DFT results

PW91 predicts that a (10-10)-oriented film of intermetallic AuCdSn2 (about 12 Å thick (on the ordered crystal's own axes)) has a work function of 4.13 eV.
r2SCAN+rVV10 predicts that a (010)-oriented ordered NiGe0.5Si0.5 surface (#26) (5.7 Å film) (remark: doubtful: it includes the strain energy of another functional's geometry) has a surface energy of 2.34 J/m2.
When bulk ZrO2 (monoclinic, P21/c) is measured, the smallest direct gap is 5.3 eV (electron energy loss spectroscopy). DFT-PBE predicts that the (100) face of zirconium oxide (ZrO2) (#29) (10.6 Å film) has a calculated smallest direct gap of 3.746 eV.
PET-MAD-S 1.6 (machine-learned potential) gives a neutral N interstitial in rock salt ZrN (#225) (32-atom cell, N-rich) a defect formation energy of 3.00 eV.
DFT (LDA) predicts that In replacing Cr in tungsten molybdenum chromium nitride (WMo2CrN4) (#164) (1 in 4) has a lattice constant a of 2.819 Å, a lattice constant c of 11.12 Å, a mean distance from the doped site to its 6 nearest neighbours of 2.198 Å and a change in volume per atom of 2.916 %.
revTPSS gives alpha-CaH2 a calculated widest gap near the Fermi level of 3.492 eV and a calculated gap between filled and empty levels of 3.492 eV.
PET-MAD-S 1.6 (machine-learned potential) predicts that a freestanding sheet of hafnium niobium sulfide (HfNbS4) has a highest zone-centre vibration of the computed cell of 365.8 cm⁻¹.
Experimentally, InSe (R3m) has a smallest direct gap of 1.35 eV (rhombohedral). r2SCAN+D3(BJ) gives gamma-InSe (R3m) a calculated smallest direct gap of 0.700 eV.
DFT-PBEsol gives a (11-20)-oriented film of AlBN2 (about 8 Å thick ({110} on the underlying cubic axes), with Sc for the outermost Al) a calculated band gap of 1.92 eV.
DFT-PBEsol gives O replacing N (next to 1 Hf, 1 Ti and 4 Zr) in ordered Hf0.2Zr0.4Ti0.4N (#8) (1 in 15) a substitution energy of -1.49 eV.
DFT-PBEsol predicts that neutral interstitial Cu in ordered Si0.25Ge0.75 (#115) (32-atom cell, Si-rich) has a defect formation energy of 1.68 eV.
DFT-PBEsol predicts that intermetallic CoCu2 (#164) has a volume of 11.1 Å³/atom.
DFT (LDA) gives ordered W0.5Mo0.5SeTe (#31) (remark: doubtful: it includes the strain energy of another functional's geometry) an energy of formation of -0.35 eV/atom.
Measurements on AlP (F-43m) find a formation enthalpy of -164.4 kJ/mol, or -0.8519 eV/atom (zincblende, 298.15 K). DFT-r2SCAN gives zinc-blende AlP (F-43m) (remark: doubtful: it includes the strain energy of another functional's geometry) an energy of formation of -0.75 eV/atom.
MACE-MPA-0 (machine-learned potential) gives CoNi3GeSi3 (Imm2) a volume of 11.9 Å³/atom.
MACE-MPA-0 (machine-learned potential) predicts that a (110)-oriented intermetallic Al2Cu surface (#71) (6.8 Å film) has a surface energy of 0.64 J/m2.
DFT-PBE gives a (11-20)-oriented B8 AlAs surface (5.6 Å film) a density of states within about 0.4 eV of the Fermi level of 0.377 states/eV per atom.
HSE06@PBE predicts that a (110)-oriented film of lithium zinc phosphide (LiZnP) (about 8 Å thick) has an electron affinity of 2.51 eV.
DFT-HSE06 gives a freestanding sheet of GeBiInTe4 (#160) (2 layers) a calculated smallest direct gap of 0.846 eV.
DFT-r2SCAN gives silver lead oxide (Ag5Pb2O6) (#162) a density of states within about 0.4 eV of the Fermi level of 0.100 states/eV per atom.
rev-vdW-DF2 gives neutral W on the Te site (site 2 of 3) in ordered WSe1.25Te0.75 (#6) (24-atom cell) a mean outward shift of the defect site's first shell of neighbours of -0.217 Å and a largest shift of a host atom of 0.266 Å.
DFT-PBE gives Cd replacing Pd in intermetallic PdNiZn2 (#47) (1 in 8) a substitution energy of 1.46 eV.
DFT-HSE06 predicts that a freestanding sheet of ordered MgFeClI2.5Br0.5 (remark: doubtful: the run may have ended in a false, metastable or unconverged electronic or spin state) has an electron affinity of 3.83 eV.
DFT-PBEsol predicts that PdTa2S4Te2 (#8) has a calculated band gap of 0.00 eV.